We ran optB88-vdW on rock-salt BaSe and found that its harmonic mean of the directional hole effective masses is 0.438 m₀.

We ran DFT (LDA) on CaGaGeH (P3m1) and found that its volume is 16.5 Å³ per atom. As measured, it has a volume of 17.90 Å³/atom (diffraction).